First-principles data

With MACE-MPA-0 (machine-learned potential), we obtain for hexagonal close-packed nickel (uniaxial [1-100] strain of +1.6%) a ΔE vs. the undeformed cell of 2.000 meV/atom and a stress along the uniaxial loading direction (positive for tension) of 3.668 GPa.

With PBE, we obtain for HgZn3S4 (P3m1) a volume per atom of 21.8 Å3/atom.

With WC, we obtain for BaZrO2Se (P4/mmm) (at 2.5 GPa) a theoretical minimum direct band gap of 1.915 eV.

With PBE, we obtain for PbGe2Te3 (P-3m1) (+0.5% biaxial strain parallel to (0001)) a volume per atom of 29.8 Å3/atom.

With PBE, we obtain for HgZnS2 (P2) (uniaxial [001] strain of -1.2%) (remark: doubtful) a hole eff. mass (directional harmonic avg.) of 0.775 mₑ.

Calculations on HfZr2Ti2N5 (I4/mmm) (-2.4% biaxial strain parallel to (110)) with PBE yield a N(E) within ~0.2 eV of EF of 0.401 states/eV per atom, a ΔE vs. the undeformed cell of 26.09 meV/atom and a mean in-plane stress (negative in compression) of -16.29 GPa.

Experimentally, unstrained Mg (P63/mmc) has a volume of 23.79 Å³/atom (diffraction). With MACE-MPA-0 (machine-learned potential), we obtain for hcp Mg (P63/mmc) (+2.25% uniaxial strain along [11-20]) a volume per atom of 23.0 Å3/atom.

Calculations on Ti2Pt2GeSi (R3m) (+0.8% biaxial strain parallel to (0001)) with PBE yield an average electron effective mass of 0.57 mₑ.

Calculations on L12 Pt3Ga (Pm-3m) with PBEsol+SOC yield a N(E) within ~0.2 eV of EF of 0.598 states/eV per atom and an avg. Fermi velocity vF of 3.390 10⁵ m/s.

With HSE06@PBE, we obtain for a sheet of Sb4S3SeTe2 (uniaxial strain of +1.2% in the sheet plane, transverse to the shortest primitive vector) a theoretical minimum direct band gap of 1.457 eV.

Calculations on CuAu-ordered Ga2PAs with GFN1-xTB (tight binding) yield a G_VRH of 32.65 GPa, an aggregate Young's modulus Y (VRH) of 83.52 GPa, an elastic stiffness constant C11 of 112.3 GPa, an elastic stiffness constant C12 of 29.88 GPa, an elastic stiffness constant C13 of 46.94 GPa and an elastic stiffness constant C33 of 94.23 GPa.

Calculations on quartz (silica) (P3121) (-1.2% biaxial strain parallel to (0001)) with non-SCC DFTB (tight binding) yield a ΔE vs. the undeformed cell of 0.857 meV/atom and a mean in-plane stress (negative in compression) of -0.958 GPa.